compound & symmetry & case & functional & remark & highest optical phonon frequency at Γ [cm-1] & measured \\
\hline
AlAs$_{3}$Ga$_{2}$ & No. 36 & - & PET-OMat-S (machine-learned potential) & without LO-TO splitting & 342 & - \\
In4N3As & Pm & - & r2SCAN & without LO-TO splitting & 538 & - \\
RhSn$_{2}$ & No. 225 & under biaxial strain of -2% in the (001) plane & PET-MAD-S 1.6 (machine-learned potential) & without LO-TO splitting & 173 & - \\
Sc$_{2}$Se$_{3}$Te & No. 1 & under biaxial strain of -3% in the (010) plane & r2SCAN & without LO-TO splitting & 292 & - \\
PbSSeSn & No. 160 & under biaxial strain of +2.4% in the (0001) plane & PBEsol & without LO-TO splitting & 217 & - \\
IrRh$_{3}$ & No. 221 & +3% strain applied along the [001] axis & GAM & without LO-TO splitting & 237 & - \\
AlAsGa$_{4}$P$_{4}$ & No. 119 & - & HSE06 & without LO-TO splitting & 460 & - \\
CsCuSe & No. 63 & +2.4% strain applied along the [100] axis & MACE-MPA-0+D3(BJ) (machine-learned potential) & without LO-TO splitting & 325 & - \\
Kr (krypton) & No. 223 & pressure: 3 GPa & LDA & without LO-TO splitting & 163 & - \\
Mg$_{5}$S$_{4}$Se & No. 160 & - & HSE03 & without LO-TO splitting & 408 & - \\
CdCo$_{2}$NNi & No. 123 & - & PET-OMat-S (machine-learned potential) & without LO-TO splitting & 527 & - \\
AgAlTi & No. 194 & - & PBEsol & without LO-TO splitting & 312 & - \\
GaInO$_{7}$Zn$_{4}$ & No. 194 & under biaxial strain of -3.6% in the (11$\bar{2}$0) plane & PBEsol & without LO-TO splitting & 656 & - \\
Cl$_{6}$IrLiRb$_{2}$ & No. 87 & - & PBEsol & without LO-TO splitting & 339 & - \\
N$_{2}$ScZr & No. 123 & [110] axis strained by -1.5%, remaining dimensions unchanged & PBEsol & without LO-TO splitting & 553 & - \\
Au$_{3}$Ca$_{2}$Si & No. 166 & - & HISS & without LO-TO splitting & 225 & - \\
Cr$_{5}$Mo & No. 12 & - & HSE06 & without LO-TO splitting & 396 & - \\
ScVO$_{4}$ (scandium orthovanadate) & No. 13 & -1.6% strain applied along the [010] axis & PBEsol & without LO-TO splitting & 848 & unstrained ScVO4 (I41/a): highest zone-centre phonon 826.1 cm⁻¹ (powder, Raman) \\
GaIn$_{3}$Sb$_{4}$ & No. 215 & - & PET-MAD-S 1.6 (machine-learned potential) & without LO-TO splitting & 193 & - \\
LiScSn2O6 & R3 & +2.4% uniaxial strain along [0001] & LDA & without LO-TO splitting & 658 & - \\
NOV & No. 14 & - & PBEsol & without LO-TO splitting & 785 & - \\
AuLaScSi$_{2}$ & No. 119 & - & PBEsol & without LO-TO splitting & 403 & - \\
AuInTiZn & No. 216 & - & PET-OMAD-S (machine-learned potential) & without LO-TO splitting & 163 & - \\
MoTa$_{3}$W$_{2}$ & No. 123 & - & HSE06 & without LO-TO splitting & 229 & - \\